Mg₁₆ZnAl₁₂ (I-43m) was studied in DFT (r2SCAN), where its E_f equals 0.01 eV atom⁻¹. Within isotropic Eliashberg theory in r2SCAN, RuZn₆ (Fm-3m) is found to have a superconducting T_c within the isotropic approximation to Eliashberg theory of 1.0 K. Within DFT (r2SCAN), CrB-type CaSi is found to have a modulus of rigidity (G) of 42 GPa and an elastic modulus (E) of 101 GPa. Within DFT (r2SCAN), CdBeSe₂ (Pna2₁) is found to have a modulus of rigidity (G) of 29 GPa and an elastic modulus (E) of 76 GPa. Within AMSET without the carriers' screening of phonons (r2SCAN's bands fitted to HSE06's, with spin-orbit coupling), Mg₃CdS₄ (P-43m) is found to have a Fröhlich scattering fraction for holes in the impurity-free crystal at 900 K of 87 %, an AMSET peak σS² along the most favorable axis divided by σS² along the least favorable axis at equal p-type doping and 900 K of 1.0, a maximum p-type power factor along the best axis at 900 K from AMSET of 9.4 μW/(cm K²), an AMSET-predicted p-type electrical conductivity at a carrier density of 10¹⁹ cm⁻³ and T = 900 K of 2 S/cm and an AMSET carrier mobility at a p-type doping level of 10¹⁹ cm⁻³ and T = 900 K of 1 cm²/(V s). Within DFT (r2SCAN), the (100) surface of Mg3CdSe4 (P-43m) is found to have a surface energy per unit area of 0.69 J m-2. Within Boltzmann equation in r2SCAN, AgMgGaTe3 (Cm) is found to have an off-diagonal share of the lattice thermal conductivity at 300 K from r2SCAN Boltzmann transport of 2.66 %, a r2SCAN Boltzmann-transport lattice thermal conductivity anisotropy (highest/lowest direction) at 300 K of 1.41, a smallest eigenvalue of the κ_L tensor at 300 K (r2SCAN-BTE) of 1.91 W/m-K, a mean relative phonon linewidth at 300 K (BTE, r2SCAN) of 2.46 %, a direction-averaged lattice contribution to the thermal conductivity at 300 K from Boltzmann transport theory at the r2SCAN level of 2.20 W/m-K and a direction-averaged κ_L (r2SCAN, 300 K, 20 nm grains) of 0.781 W/m-K. Sr₄V₃O₁₀ (I4/mmm) was studied in r2SCAN+U, where its modulus of rigidity (G) equals 93 GPa and its elastic modulus (E) equals 234 GPa. Within r2SCAN, intrinsic part, bands filled at 300 K, Ta2B (I4/mcm) is found to have a SHC for spin along the spin-current direction (r2SCAN) of 16 ħ/e S/cm and a spin-Hall conductivity (SHC) at the r²SCAN level of -838 ħ/e S/cm. Within r2SCAN+U with the gap of HSE06, with independent particles, Na₄CuO₃ (Cc) is found to have an extinction coefficient k of the film at 193 nm of 0.60 and a refractive index n of the film at 193 nm of 1.81. Within Boltzmann equation in r2SCAN+D4, Si₂Se (Cmcm) is found to have an off-diagonal share of the lattice thermal conductivity at 300 K from r2SCAN Boltzmann transport of 0.31 % and a mean fractional phonon linewidth ⟨Γ/ω⟩ at T = 300 K from vdW-corrected r²SCAN of 0.6 %. Within r2SCAN+rVV10, NaCuSe₂ (Pnnm) is found to have a net magnetization of 0.00 μB/atom. Within strained cells' levels (r2SCAN, without spin-orbit coupling), Sc2TeSe2 (Immm) is found to have a deformation potential constant for holes of 2.6 eV. In experiments on Nb5Si3 (I4/mcm), the volume is 15.91 Å³/atom (diffraction). Nb5Si3 (I4/mcm) was studied in DFT (r2SCAN), where its average volume per atom equals 16.0 Å^3/atom. Bi₃AsTe₂ (C2/c) was studied in r2SCAN+rVV10, where its incompressibility equals 50 GPa. Within DFT (r2SCAN), Zr₅Pt₃ (P6₃/mcm) is found to have a net magnetization of 0.00 μB/atom.